## Cu1 Nb1 Pt1 Rh1 in I-4m2, tetragonal
HSE06 results
theoretical bandgap: 0.00 eV

## Al1 Cr2 Mn3 in P4/mmm, tetragonal, (001) plane strained biaxially by +3%
LDA results
cell volume per atom: 11.2 Å3/atom

## skippenite (Bi2Se2Te) in R-3m, rhombohedral, +1.2% shear deformation between [1-100] and [11-20]
HSE06+D3(BJ) results
theoretical minimum direct band gap: 1.026 eV
energy relative to the unstrained structure: 0.425 meV per atom
σ_shear: 0.393 GPa
experiment: unstrained Bi2Se2Te (alloy, R-3m): band gap = 0.25 eV (ARPES at 10-80 K)

## Bi2 Mg2 Sr1 in I4/mmm, tetragonal, (001)-plane biaxial strain: +2%, cell clamped out of plane
PBEsol+D3 results
remark: without LO-TO splitting
highest optical phonon frequency at Γ: 256 cm⁻¹

## Al2 Ga1 N1 P2 in Imm2, orthorhombic
HSE06 results
theoretical bandgap: 1.59 eV

## Pt1 Ta1 in Pmma, orthorhombic, -2% uniaxial deformation along [001]
MACE-MPA-0 (machine-learned potential) results
cell volume per atom: 16.3 Å3/atom

## Ca1 Ge2 Pd1 Rh1 in I-4m2, tetragonal
r2SCAN results
ρλ along the c-axis: 15.72 10⁻¹⁶ Ω m²

## calcium titanate in Imma, orthorhombic
HSE06 results
D_calc: 4.060 g/cm^3
mean NN distance: 2.021 Å
a-axis lattice constant: 5.412 Å
length of lattice vector b: 7.589 Å
c: 5.414 Å
average Ti-site bond length (6 nearest neighbors): 1.944 Å
experiment: CaTiO3 (perovskite, orthorhombic Pbnm, Pnma): density = 4.044 g/cm³ (from unit cell)

## NaTe in R3m
PBEsol results
remark: without LO-TO splitting
highest optical phonon frequency at Γ: 173 cm⁻¹

## cubic boron arsenide in F-43m, cubic, ε = +2% along [001], all other strain components zero
DSH results
theoretical bandgap: 1.75 eV
experiment: unstrained BAs (zincblende, F-43m): band gap = 1.82 eV

## Ag1 F6 Na1 Sn2 in R3, rhombohedral
HSE06 results
frequency of the lowest Γ-point optical mode (negative values denote imaginary frequencies): 58.43 cm⁻¹

## potassium hexafluorotantalate in Fm-3m, cubic
r2SCAN results
D_calc: 2.943 g/cm^3
mean NN distance: 1.999 Å
a-axis lattice constant: 9.102 Å
closest interatomic contact involving tantalum: 1.907 Å

## Pd1 S4 Se2 Ta2 in C2/m, monoclinic
SCAN+rVV10 results
cell volume per atom: 20.4 Å3/atom

## As1 Ga4 P2 Sb1 in I-4, tetragonal
PBEsol results
theoretical minimum direct band gap: 0.685 eV

## RaMgPH in P3m1, +1% biaxial strain in the (0001) plane
r2SCAN results
cell volume per atom: 23.2 Å3/atom

## rhombohedral lanthanum ferrite
BEEF-vdW results
electronic DOS in a window of about ±0.4 eV centered on the Fermi energy: 0.594 states/eV per atom
electron spin polarization in an energy window around EF: -56.17 %
maximum spin magnetic moment on a single atom: 3.034 μ_B
experiment: LaFeO3 (orthorhombic perovskite, Pnma): ordered moment = 4.6 μB (for Fe)

## barium platinate in P63mc, hexagonal
r2SCAN results
cell volume per atom: 15.7 Å3/atom

## YAg2Zn2 in I4/mmm
SevenNet-l3i5 (machine-learned potential) results
remark: without LO-TO splitting
highest optical phonon frequency at Γ: 224 cm⁻¹

## Ag3 F7 Sn1 in Cm, monoclinic, 2 GPa
PBEsol results
remark: doubtful
mean electronic dielectric constant ε∞: 3.634
directionally averaged long-wavelength refractive index: 1.906

## V4MoAl in P4/mmm
HISS results
remark: without LO-TO splitting
highest optical phonon frequency at Γ: 355 cm⁻¹

## Mg3 S2 Te2 Zn1 in Pmm2, orthorhombic
rSCAN results
remark: doubtful
mh* (harmonic average over directions): 0.753 m_e

## Cs2AgAuTe2 in P-6m2, +0.5% uniaxial strain along [0001]
HSE06 results
theoretical bandgap: 0.29 eV

## CsKPdCl4 in Pmmm, +3% biaxial strain in the (001) plane, other dimensions held
PET-MAD-S 1.6 (machine-learned potential) results
energy relative to the unstrained structure: 5.534 meV per atom
⟨σ∥⟩ (tension positive): 0.820 GPa

## Cd1 Cs2 O2 in I4/mmm, tetragonal
r2SCAN results
remark: without LO-TO splitting
highest optical phonon frequency at Γ: 631 cm⁻¹

## Nb2V3Fe in R-3m, +3% biaxial strain in the (0001) plane, other dimensions held
LDA results
electronic DOS in a window of about ±0.2 eV centered on the Fermi energy: 1.039 states/eV per atom

## S2 V3 in I4/mmm, tetragonal, 1.5 GPa
r2SCAN+rVV10 results
theoretical bandgap: 0.00 eV

## Zr3GeO8 in I-42m, +0.75% shear strain between [001] and [110]
PET-OMat-S (machine-learned potential) results
energy relative to the unstrained structure: 0.065 meV per atom
σ_shear: 0.213 GPa

## Al1 Cu2 Ti1 in Fm-3m, cubic
r2SCAN+D3(BJ)-ATM results
cell volume per atom: 13.2 Å3/atom
experiment: volume = 13.66 Å³/atom (diffraction)

## Al1 Rh7 in Fm-3m, cubic
PBEsol results
ΔEf: -0.27 eV/atom

## Au3 S4 Ti1 Tl1 in P-43m, cubic
r2SCAN results
mean electronic dielectric constant ε∞: 7.832
directionally averaged long-wavelength refractive index: 2.799
birefringence (ne − no): 0.000

## silicon phosphide in R3m, rhombohedral
LDA results
remark: doubtful: the gap is so narrow that the bands may be crossed or inverted
theoretical bandgap: 0.12 eV
experiment: SiP (Cmc21): band gap = 1.71 eV

## Cu2 Ga2 S1 Te3 in C2, monoclinic
r2SCAN+D3(BJ)-ATM results
me*: 0.10 m_e